Computed values

DFT (PBEsol) predicts that AuFe (Pm-3m) (remark: not the ground state) has a density of states within about 0.2 eV of the Fermi energy of 1.592 states/eV per atom, an electron spin polarization in an energy window around EF of -81.76 %, a largest local spin magnetic moment μ_spin of 2.831 μ_B and an energy difference ΔE with respect to the P4/mmm phase of 96.18 meV atom⁻¹. Experiment gives AuFe (P4/mmm) an ordered moment of 2.5 μB (film, for Fe).

DFT (r2SCAN) predicts that YPb3 (Pm-3m) (remark: doubtful) has a density of states within about 0.2 eV of the Fermi energy of 0.516 states/eV per atom and a mean carrier speed at the Fermi energy of 6.388 10⁵ m/s.

optPBE-vdW gives Pt2La3Ge2 (Immm) a density of states within about 0.2 eV of the Fermi energy of 0.791 states/eV per atom.

BLYP gives TaCaBa2O6 (C2/m) (under biaxial strain of -0.5% in the (001) plane) a density of states within about 0.2 eV of the Fermi energy of 0.951 states/eV per atom.

vdW-DF-cx predicts that ZrSeTe (C2/m) has a density of states within about 0.2 eV of the Fermi energy of 0.135 states/eV per atom.

PBEsol+SOC gives PtFe3 (Immm) a density of states within about 0.2 eV of the Fermi energy of 0.797 states/eV per atom, a largest local spin magnetic moment μ_spin of 2.671 μ_B and a largest magnitude of the atomic orbital moment μL of 0.092 μ_B. In experiments on PtFe3 (ordered fcc, Pm-3m), the ordered moment is 2.7 μB (for Fe).

optB88-vdW predicts that TaMoN2 (P-6m2) has a density of states within about 0.2 eV of the Fermi energy of 0.482 states/eV per atom and a mean carrier speed at the Fermi energy of 4.549 10⁵ m/s.

DFT (PBEsol) gives Mn2S3 (dimanganese trisulfide) (R-3c) (under 4.5 GPa) a density of states within about 0.2 eV of the Fermi energy of 0.614 states/eV per atom and a largest local spin magnetic moment μ_spin of 1.841 μ_B.

DFT (r2SCAN) predicts that Mn2CoPt2Pd3 (Amm2) (at 20 GPa) has a density of states within about 0.2 eV of the Fermi energy of 0.485 states/eV per atom, an electron spin polarization in an energy window around EF of -11.96 % and a largest local spin magnetic moment μ_spin of 3.818 μ_B.

DFT (r2SCAN) predicts that AlCu4Ni2 (R3m) (-2.4% biaxial (0001) strain at constant perpendicular cell length) has a density of states within about 0.2 eV of the Fermi energy of 0.560 states/eV per atom.

EV93 predicts that Al5RuCuCo2Pt (Cm) ([010] axis strained by +3%, remaining dimensions unchanged) has a density of states within about 0.2 eV of the Fermi energy of 0.638 states/eV per atom.

DFT (r2SCAN) gives Ag4Cu3Al (I4/mmm) (+1.2% uniaxial strain along [001]) a density of states within about 0.2 eV of the Fermi energy of 0.279 states/eV per atom, a ΔE vs. the undeformed cell of 0.494 meV atom⁻¹ and a stress along the uniaxial loading direction (positive for tension) of 0.855 GPa.

DFT (r2SCAN) predicts that CuFeSbAsS6 (R3) has a density of states within about 0.2 eV of the Fermi energy of 0.392 states/eV per atom, an electron spin polarization in an energy window around EF of -21.48 % and a largest local spin magnetic moment μ_spin of 0.800 μ_B.

DFT (r2SCAN) predicts that UPAs (P4/nmm) has a density of states within about 0.2 eV of the Fermi energy of 0.935 states/eV per atom, an electron spin polarization in an energy window around EF of 72.90 % and a largest local spin magnetic moment μ_spin of 1.679 μ_B.

vdW-DF2 predicts that SnPbAl2Rb2 (P4mm) (applied [110]–[001] shear of +2.25%) (remark: doubtful) has a density of states within about 0.2 eV of the Fermi energy of 0.203 states/eV per atom.

MS2 predicts that Ti2GaC MAX phase (P63/mmc) has a density of states within about 0.2 eV of the Fermi energy of 0.329 states/eV per atom.

WC gives Ba3SiF2 (Immm) a density of states within about 0.2 eV of the Fermi energy of 0.300 states/eV per atom.

DFT (r2SCAN) gives ordered Sc2S0.5Te2.5 (C2/m) a density of states within about 0.2 eV of the Fermi energy of 0.174 states/eV per atom.

rev-vdW-DF2 gives 1T-Nb2CS2 (applied [1-100]–[0001] shear of +0.75%) a density of states within about 0.2 eV of the Fermi energy of 0.288 states/eV per atom, a ΔE vs. the undeformed cell of 0.058 meV atom⁻¹ and a tangential stress of 0.149 GPa.

DFT (PBEsol) gives Co2Sb3 (R-3c) a density of states within about 0.2 eV of the Fermi energy of 0.810 states/eV per atom.

DFT (r2SCAN) gives SrCuO2 (Cmcm) (+2% uniaxial strain along [010], other dimensions held) a density of states within about 0.2 eV of the Fermi energy of 0.354 states/eV per atom, an electron spin polarization in an energy window around EF of -71.30 %, a largest local spin magnetic moment μ_spin of 0.567 μ_B, a ΔE vs. the undeformed cell of 3.241 meV atom⁻¹ and a stress along the uniaxial loading direction (positive for tension) of 3.787 GPa.

hybrid DFT (HSE06) predicts that In2Se (diindium selenide) (C2/m) (under biaxial strain of +2.4% in the (100) plane) has a density of states within about 0.2 eV of the Fermi energy of 0.102 states/eV per atom.

DFT (r2SCAN) predicts that V2CrCN2 (I4/mmm) (in the CrNb2CN2 lattice) has a density of states within about 0.2 eV of the Fermi energy of 0.734 states/eV per atom, an electron spin polarization in an energy window around EF of 78.56 % and a largest local spin magnetic moment μ_spin of 2.763 μ_B.

DFT (r2SCAN) predicts that LuS (P63/mmc) has a density of states within about 0.2 eV of the Fermi energy of 0.265 states/eV per atom.

LAK predicts that TiV2Mn (Fm-3m) (on the lattice of TiV2Mo) (remark: doubtful) has a density of states within about 0.2 eV of the Fermi energy of 0.429 states/eV per atom, a mean carrier speed at the Fermi energy of 1.782 10⁵ m/s, an electron spin polarization in an energy window around EF of -90.23 % and a largest local spin magnetic moment μ_spin of 3.456 μ_B.

vdW-DF-cx predicts that InGaAlP3 (I4mm) (on the lattice of InGaAlAs3) has a density of states within about 0.2 eV of the Fermi energy of 0.356 states/eV per atom.

DFT (r2SCAN) predicts that Co6BaAs2 (P4/mmm) has a density of states within about 0.2 eV of the Fermi energy of 0.717 states/eV per atom, an electron spin polarization in an energy window around EF of -55.46 % and a largest local spin magnetic moment μ_spin of 2.021 μ_B.

hybrid DFT (HSE06) predicts that GaIr2Ti (I4/mmm) (under uniaxial strain of -2% in the [001] direction) has a density of states within about 0.2 eV of the Fermi energy of 0.188 states/eV per atom, a mean carrier speed at the Fermi energy of 8.937 10⁵ m/s, a ΔE vs. the undeformed cell of 5.294 meV atom⁻¹ and a stress along the uniaxial loading direction (positive for tension) of -5.968 GPa.

v2-sregTM predicts that VBiF6 (Fm-3m) (remark: doubtful: the average over energy may be far from the value at the Fermi level itself, and can even change the other way) has a density of states within about 0.2 eV of the Fermi energy of 1.006 states/eV per atom.

hybrid DFT (HSE06) predicts that SnAgCu4 (C2) has a density of states within about 0.2 eV of the Fermi energy of 0.217 states/eV per atom.

HISS gives GeSe (germanium monoselenide) (P63/mmc) a density of states within about 0.2 eV of the Fermi energy of 0.031 states/eV per atom.

GAM predicts that Au5Cr3 (Cmmm) (remark: not the ground state) has a density of states within about 0.2 eV of the Fermi energy of 0.452 states/eV per atom, an electron spin polarization in an energy window around EF of 14.60 % and a largest local spin magnetic moment μ_spin of 3.809 μ_B.